Simulation summary

HSE run on HfIrBeGa (F-43m, cubic) finished: calculated band gap = 0.83 eV
r²SCAN run on La3YNi2Ti2O12 (P-1, triclinic) finished: density = 6.33 g/cm³, energy above competing phases = 25 meV/atom, cohesive energy = 6.62 eV/atom
r²SCAN run on K2Na9LiAl2As6 (P1, triclinic) finished: density = 2.77 g/cm³, energy above competing phases = 50 meV/atom, cohesive energy = 2.49 eV/atom
r2SCAN+D4 run on orthorhombic mercury(II) oxide finished: bulk modulus = 46 GPa; vs measured: bulk modulus = 44 GPa (powder, high-pressure X-ray diffraction)
r²SCAN run on Rb3TlZn6O8 (P21) finished: net magnetic moment = 0.00 μB/atom
r2SCAN+rVV10 run on Sr2LaY2Se4I2 (R-3m, rhombohedral) finished: width of the clear window above the lowest plasmon = 0.00 eV, width of the hyperbolic range of photon energy = 0.59 eV, chroma C* = 16, lightness L* = 38, redness a* = 13, yellowness b* = 9
r²SCAN run on lanthanum tantalate (Pna2_1, orthorhombic) finished: bulk modulus = 154 GPa
r²SCAN run on Ba2Mg4Bi3Sb(11-20) surface (P3m1, trigonal) finished: surface energy = 0.55 J/m2
r²SCAN run on MgTi3N4 (Pm-3m, cubic) finished: density = 4.88 g/cm³, energy above competing phases = 8 meV/atom, states at Fermi level = 0.24 per eV per atom
r²SCAN run on Ba2Fe4OS5 (Pmm2, orthorhombic) finished: net magnetic moment = 0.00 μB/atom
HSE run on RaPo (Fm-3m) finished: calculated least direct gap = 2.14 eV
r²SCAN run on NdZn4Ge (P-6m2, hexagonal) finished: volume = 18.0 Å³/atom
r2SCAN+rVV10 run on zinc silicate-III finished: volume = 12.2 Å³/atom; vs measured: Zn2SiO4 (R-3): volume = 12.46 Å³/atom (diffraction)
AMSET without the carriers' screening of phonons (r2SCAN's bands fitted to HSE06's, with spin-orbit coupling) run on beta-Mg3As2 (P-3m1), temperature: 900, bands: hse06, carriers: electrons, doping: 19 finished: mobility of electrons at 900 K by AMSET = 26 cm²/(V s), mobility of electrons at 900 K by AMSET along the second-best axis = 26 cm²/(V s), share of polar phonons in the pure crystal's scattering of electrons at 900 K = 93 %, rate at which polar phonons scatter electrons in the pure crystal at 900 K = 206.4 per ps, mobility with 10¹⁹ electrons per cm³ at 900 K by AMSET = 25 cm²/(V s), conductivity with 10¹⁹ electrons per cm³ at 900 K by AMSET = 41 S/cm
r²SCAN run on BaFe2Se3 (Pmc2_1, orthorhombic) finished: formation energy = -1.10 eV/atom
Boltzmann equation in r2SCAN+rVV10 run on Sr3LaBi3 (C2, monoclinic) finished: share of the lattice thermal conductivity that is tunnelling between modes at 300 K by the Boltzmann equation in r2SCAN = 12.23 %, ratio of the best direction's lattice thermal conductivity to the worst's at 300 K by the Boltzmann equation in r2SCAN = 1.07, lattice thermal conductivity in its worst direction at 300 K by the Boltzmann equation in r2SCAN = 1.19 W/(m K), mean width of the phonons, as a share of their frequency, at 300 K by the Boltzmann equation in r2SCAN = 1.58 %, mean lattice thermal conductivity at 300 K by the Boltzmann equation in r2SCAN = 1.23 W/(m K)
strained cells' stresses (r2SCAN) run on tetragonal indium(III) sulfide, temperature: 900, bands: hse06, carriers: holes, doping: 19 finished: longitudinal modulus, as AMSET was given it = 87 GPa
r2SCAN+U run on NiMnO2 (R-3m, rhombohedral) finished: volume = 10.0 Å³/atom
r2SCAN+rVV10 run on Li17Mg5Pd7Ge7Te4(0001) surface (R3m, rhombohedral) finished: surface energy = 0.40 J/m2
r²SCAN run on wurtzite-derived magnesium germanium nitride(010) surface finished: surface energy = 1.87 J/m2
r²SCAN run on Mg13Se7S6 (R-3m, rhombohedral) finished: bulk modulus = 72 GPa
r²SCAN run on Cu2Sb-type manganese aluminum germanide finished: volume = 14.8 Å³/atom; vs measured: volume = 15.15 Å³/atom (diffraction)
r²SCAN run on Al20Si4P15 (Pmma) finished: net magnetic moment = 0.00 μB/atom
Meep, on r2SCAN with the gap of HSE06 run on MgTaVRh3Sb3 (Cm), gap: HSE06, wavelength: 365, period: 100, width: 30, height: 150 finished: wire-grid extinction ratio at 365 nm = 53.6 dB, wire-grid transmittance at 365 nm = 59 %
r2SCAN+rVV10 run on Li7MgCu4Ge4 (P-43m, cubic) finished: shear modulus = 47 GPa, Young's modulus = 116 GPa
optB86b-vdW run on LaSb3Te6 (R3m, rhombohedral) finished: net magnetic moment = 0.00 μB/atom
Meep, on r2SCAN with the gap of HSE06 run on silicon diselenide (I-4, tetragonal) finished: wire-grid extinction ratio at 193 nm = 47.6 dB, wire-grid transmittance at 193 nm = 27 %
r2SCAN+rVV10, from the elastic constants run on KNbSe2 (P63/mmc) finished: longitudinal sound speed of a polycrystal = 4.82 km/s, shear sound speed of a polycrystal = 2.84 km/s, Debye temperature from the elastic constants = 331 K
rev-vdW-DF2 run on Pa3C (Immm, orthorhombic) finished: density = 14.02 g/cm³, energy above competing phases = 107 meV/atom, states at Fermi level = 1.48 per eV per atom
r2SCAN+rVV10 run on SiSF8 (R3, rhombohedral) finished: formation energy = -2.53 eV/atom
r2SCAN+DMFT at 600 K with a fixed double counting run on MnFeSi2 (P2_1, monoclinic), double counting: fixed, bands: r2scan, kelvin: 600 (remark: with mostly assumed scattering) finished: paramagnet's electronic thermal conductivity at 600 K by DMFT = 5.9 W/(m K)
r²SCAN run on B4O5N3H7 (P2_1, monoclinic) finished: electronic permittivity by r2SCAN = 2.50